First-principles data

B2 PdAl [Pm-3m] (+2.4% biaxial strain in the (001) plane, other dimensions held) was studied in LDA, where its lowest optical phonon at the zone centre (negative if imaginary) equals 210.2 cm⁻¹. Within PBEsol, orthorhombic ordered TaW0.5Mo1.5 [Amm2] is found to have a lowest optical phonon at the zone centre (negative if imaginary) of 123.5 cm⁻¹, an electron-phonon coupling constant λ of 0.250 and an electrons' mean free path at 300 K of 18.23 nm. Within PBEsol, tetragonal MgAg2SnTe4 [I-4] is found to have a lowest optical phonon at the zone centre (negative if imaginary) of 27.77 cm⁻¹. orthorhombic BiInO3 [Pna21] was studied in PET-OMat-S (machine-learned potential), where its lowest optical phonon at the zone centre (negative if imaginary) equals 61.15 cm⁻¹. Within PBEsol, NbSi5Mo2Ru4 [I4/mmm] is found to have a lowest optical phonon at the zone centre (negative if imaginary) of 91.95 cm⁻¹. Within PBEsol, orthorhombic Na3AsS4 [Pmn21] (at the lattice parameters of Ag3AsS4) is found to have a lowest optical phonon at the zone centre (negative if imaginary) of 44.97 cm⁻¹. orthorhombic InAl2NP2 [Imm2] was studied in PET-OMat-S (machine-learned potential), where its lowest optical phonon at the zone centre (negative if imaginary) equals 117.3 cm⁻¹, its mean lattice thermal conductivity at 300 K equals 22.21 W/(m K) and its mean lattice thermal conductivity at 300 K with a single isotope of each element equals 22.27 W/(m K). MoSi2-type Zr2Pd (+4.5% [110]/[001] shear strain) was studied in PET-MAD-S 1.6 (machine-learned potential), where its lowest optical phonon at the zone centre (negative if imaginary) equals 103.4 cm⁻¹. rhombohedral BaIn2P2 [R-3m] was studied in PBEsol, where its lowest optical phonon at the zone centre (negative if imaginary) equals 58.04 cm⁻¹. orthorhombic ZrRhNiCu [Pmmm] (+1.5% uniaxial deformation along [001]) was studied in PBEsol, where its lowest optical phonon at the zone centre (negative if imaginary) equals 153.4 cm⁻¹. rhombohedral Ga4C3 [R-3m] (ε_biax = +1.6% in the (0001) plane) was studied in PBEsol, where its lowest optical phonon at the zone centre (negative if imaginary) equals 91.55 cm⁻¹. Zn2SiO4 [I-42d] (at 3 GPa) was studied in r²SCAN, where its lowest optical phonon at the zone centre (negative if imaginary) equals 97.77 cm⁻¹, its mean electronic relative permittivity equals 3.213, its long-wavelength refractive index (mean over directions) equals 1.792 and its birefringence (extraordinary less ordinary index) equals -0.021. As measured, Zn2SiO4 (willemite, R-3) at ambient pressure has a refractive index of 1.69 (at 589 nm, single value) and a size of the birefringence of 0.03 (at 589 nm). Within r²SCAN, tetragonal FeRh2In [P4/mmm] (under 12 GPa) is found to have a lowest optical phonon at the zone centre (negative if imaginary) of 151.6 cm⁻¹. Within HSE06, tetragonal MgLi2SiSe4 [I-42m] is found to have a lowest optical phonon at the zone centre (negative if imaginary) of 75.88 cm⁻¹. tetragonal K2NbF4 [I4/mmm] was studied in PBEsol, where its lowest optical phonon at the zone centre (negative if imaginary) equals -90.59 cm⁻¹. cubic ZrMnCoGe [F-43m] was studied in r²SCAN, where its lowest optical phonon at the zone centre (negative if imaginary) equals 198.8 cm⁻¹. rhombohedral ordered Hg0.5Zn0.5Se0.5Te0.5 [R3m] was studied in PBEsol, where its lowest optical phonon at the zone centre (negative if imaginary) equals 20.34 cm⁻¹. Within r²SCAN, Zr3ScCd4 [I4mm] (on the lattice of Zr3ScAu4) is found to have a lowest optical phonon at the zone centre (negative if imaginary) of 58.11 cm⁻¹. tetragonal LaAgOSe [P4/nmm] (uniaxially strained by +2% along [001], zero transverse strain) was studied in r²SCAN, where its lowest optical phonon at the zone centre (negative if imaginary) equals 35.96 cm⁻¹, its mean electronic relative permittivity equals 6.670 and its long-wavelength refractive index (mean over directions) equals 2.583. Within r²SCAN, rhombohedral In4Ga3P2As5 [R3m] is found to have a lowest optical phonon at the zone centre (negative if imaginary) of 29.46 cm⁻¹, a mean lattice thermal conductivity at 300 K of 14.75 W/(m K), a lattice thermal conductivity across the c axis at 300 K of 15.75 W/(m K), a lattice thermal conductivity along the c axis at 300 K of 12.77 W/(m K) and a mean lattice thermal conductivity at 300 K with a single isotope of each element of 14.84 W/(m K). Within PBE0+SOC, hexagonal ordered CaSe0.5Te0.5 [P-6m2] is found to have a lowest optical phonon at the zone centre (negative if imaginary) of 68.29 cm⁻¹. Within r²SCAN, cubic Sr8Co3Ru [Pm-3m] (remark: doubtful) is found to have a lowest optical phonon at the zone centre (negative if imaginary) of -31.38 cm⁻¹. Within r²SCAN, tetragonal B2AsN [P-4m2] (ε_biax = +0.5% in the (001) plane) is found to have a lowest optical phonon at the zone centre (negative if imaginary) of 324.1 cm⁻¹. tetragonal AuGa2AlAs4 [I-42m] was studied in HSE06, where its lowest optical phonon at the zone centre (negative if imaginary) equals 54.06 cm⁻¹. trigonal BaHfV2O8 [P-3m1] (ε_biax = +1% in the (10-10) plane) was studied in PBEsol, where its lowest optical phonon at the zone centre (negative if imaginary) equals -27.63 cm⁻¹, its mean electronic relative permittivity equals 3.904 and its long-wavelength refractive index (mean over directions) equals 1.976. trigonal WSn3S6Te2 [P3m1] (at the lattice parameters of WMo3S6Te2) was studied in rVV10, where its lowest optical phonon at the zone centre (negative if imaginary) equals 16.13 cm⁻¹. HgGa2PbBr4 [C2/m] was studied in PBEsol, where its lowest optical phonon at the zone centre (negative if imaginary) equals 12.57 cm⁻¹. Within PBEsol, tetragonal CdAs2 [I4122] (-0.8% uniaxial deformation along [001]) is found to have a lowest optical phonon at the zone centre (negative if imaginary) of 47.09 cm⁻¹. trigonal Pd2Tl3 [P-3m1] was studied in PBEsol, where its lowest optical phonon at the zone centre (negative if imaginary) equals 62.17 cm⁻¹. InGa4N5 [I-4m2] was studied in HSE06, where its lowest optical phonon at the zone centre (negative if imaginary) equals 102.0 cm⁻¹. Within PBEsol, K2BaSrI6 [R3] (-1.5% biaxial strain in the (0001) plane) is found to have a lowest optical phonon at the zone centre (negative if imaginary) of 22.32 cm⁻¹, a mean electronic relative permittivity of 3.192, a long-wavelength refractive index (mean over directions) of 1.787 and a birefringence (extraordinary less ordinary index) of 0.005. Within r²SCAN, kesterite Cu2ZnSnSe4 is found to have a lowest optical phonon at the zone centre (negative if imaginary) of 60.95 cm⁻¹, a mean lattice thermal conductivity at 300 K of 7.160 W/(m K), a lattice thermal conductivity across the c axis at 300 K of 7.097 W/(m K), a lattice thermal conductivity along the c axis at 300 K of 7.285 W/(m K) and a mean lattice thermal conductivity at 300 K with a single isotope of each element of 7.232 W/(m K). When it is measured, the thermal conductivity is 3.3 W/(m K) (300 K) and the thermal conductivity is 3.2 W/(m K).